First-principles data

Calculations on paraelectric LiTaO3 with HSE06@PBE yield a calculated electronic band gap of 5.18 eV. When LiTaO3 (R3c) is measured, the band gap is 4.7 eV.
With PET-OMat-S (machine-learned potential), we obtain for TaN [P-6m2] a VRH shear modulus G of 217.6 GPa, a VRH-averaged elastic modulus E of 538.2 GPa, an energy relative to the P-62m phase of -6.91 meV atom⁻¹, an isotropic Poisson ratio (VRH) of 0.237, a longitudinal wave speed c_L in a polycrystal of 6.536 km/s and a v_t (polycrystal) of 3.838 km/s. In experiments on TaN (hcp), the Young's modulus is 575.6 GPa.
With HSE06@PBE, we obtain for Mg3ZnS3Se [Pmm2] (-2% equibiaxial strain in (001)) a calculated minimum direct band gap of 3.611 eV.
Calculations on Hf3TiC4 [Pmmm] (+2% equibiaxial strain in (001)) with r²SCAN yield a density of states within about 0.2 eV of the Fermi energy of 0.125 states/eV per atom, an E_strain of 16.25 meV atom⁻¹ and a direction-averaged in-plane stress σ_ip (positive for tension) of 10.68 GPa.
With PBE, we obtain for Ta4Cr3Mn5 [P-6m2] a largest single-site spin moment (m_max) of 1.050 Bohr magnetons.
With rev-vdW-DF2, we obtain for V2WMoS8 [P-6m2] (+1.5% equibiaxial strain in (0001)) a density of states within about 0.4 eV of the Fermi energy of 0.311 states/eV per atom, a spin polarization near E_F of -19.77 %, a largest single-site spin moment (m_max) of 0.686 Bohr magnetons, an E_strain of 5.785 meV atom⁻¹ and a direction-averaged in-plane stress σ_ip (positive for tension) of 3.610 GPa.
With MACE-MPA-0 (machine-learned potential), we obtain for AgNi3In2 [P-6m2] (remark: without LO-TO splitting) a highest phonon wavenumber at q = 0 (without LO–TO splitting) of 227 cm-1.
With r²SCAN, we obtain for Ca2YNbO6 [Cc] an effective mass of electrons of 3.08 m₀.
Calculations on TiSiC2 [P3m1] with LDA yield a calculated electronic band gap of 0.76 eV.
Calculations on Ga3AlAs3Sb [Amm2] with r2SCAN+D4 yield an effective mass of electrons of 0.11 m₀.
With GFN1-xTB (tight binding), we obtain for SiGe [R-3m] (under uniaxial strain of -2% in the [11-20] direction) (remark: without LO-TO splitting) a highest phonon wavenumber at q = 0 (without LO–TO splitting) of 389 cm-1. Measurements on Si0.5Ge0.5 (diamond-type random alloy, Fd-3m) find a highest zone-centre phonon of 490 cm⁻¹ (film, 300 K, Raman scattering).
With vdW-DF2, we obtain for SrCaScIrO6 [F-43m] (remark: doubtful: it includes the strain energy of another functional's geometry) a ΔH_f of -2.67 eV/atom.
Calculations on MgZnSSe [P3m1] with PET-OMat-S (machine-learned potential) yield a volume of 23.4 Å³ per atom.
Calculations on Cd2FeClBr5 [P3m1] (at the lattice parameters of Mg2FeClBr5) with LDA yield a magnetic moment of 0.44 μB per atom.
Calculations on a 2D form of Sc2Se2Te with PBE+SOC yield an E_vac − E_VBM of 5.40 eV.
With PBE, we obtain for YScGaN3 [P3m1] a volume of 12.0 Å³ per atom.
Calculations on Cs2AgCrCl6 [P-3m1] (under uniaxial strain of +1% in the [11-20] direction) with LDA yield a magnetic moment of 0.30 μB per atom.
Calculations on K2NaCl3 [P-3m1] (-1.5% equibiaxial strain in (0001)) with PBEsol yield a unit-cell edge length a of 4.186 Å, a cell parameter along the c axis of 10.67 Å, a crystal density of 2.129 g/cm^3, an average nearest-neighbor distance of 2.968 Å, a minimum first-shell distance around K of 3.073 Å and a first-shell K bond distance (max.) of 3.076 Å.
With MACE-MPA-0 (machine-learned potential), we obtain for CaCl2-type CaBr2 (+2.4% (100) biaxial strain, out-of-plane dimension fixed) a softest optical mode frequency at q = 0 (negative if unstable) of 24.11 cm-1.
With vdW-DF2, we obtain for VSi3C4 [P3m1] (remark: doubtful: it includes the strain energy of another functional's geometry) a ΔH_f of -0.12 eV/atom.
With PET-OMAD-S (machine-learned potential), we obtain for SnPbTe2 [P4/nmm] a softest optical mode frequency at q = 0 (negative if unstable) of 15.34 cm-1.
Calculations on MgCu2SnTe4 [I-4] (under uniaxial strain of -1% in the [001] direction) with PBEsol yield a calculated electronic band gap of 0.00 eV.
Calculations on CoAl7 [Cmmm] with EAM (force field) yield a volume of 15.8 Å³ per atom.
Calculations on ScNbO4 [P2_1] with PBE (remark: doubtful: it includes the strain energy of another functional's geometry) yield a ΔH_f of -3.06 eV/atom.
Calculations on Al3Sn [I4/mmm] with PBE+D3(BJ) yield a ΔH_f of 0.18 eV/atom.
Calculations on Rb4WS4 [P-43m] with LDA yield a density of states within about 0.2 eV of the Fermi energy of 1.091 states/eV per atom.
With PBE, we obtain for Na2SnMoO6 [R-3] a ΔH_f of -1.81 eV/atom.
With HSE03, we obtain for K5NaS3 [P-62m] a calculated electronic band gap of 2.08 eV.
Calculations on LiFeO2 [I4_1/amd] with PBE yield a largest single-site spin moment (m_max) of 3.756 Bohr magnetons. As measured, LiFeO2 (tetragonal, I41/amd) has an ordered moment of 4.5 μB (for Fe, 77 K).
Calculations on GeSiN2O [Cm] (uniaxially strained by -1.5% along [100], zero transverse strain) with LDA (remark: doubtful) yield a reciprocal of the direction-averaged inverse hole effective mass of 3.362 m₀.
With PET-OMat-S (machine-learned potential), we obtain for W2MoSi6 [C2/m] a ΔH_f of -0.38 eV/atom.
With PBEsol, we obtain for a 2D form of In4Te2SeS (uniaxial Δa/a_0 = +1.5%, with a the shortest lattice vector) a calculated electronic band gap of 0.92 eV.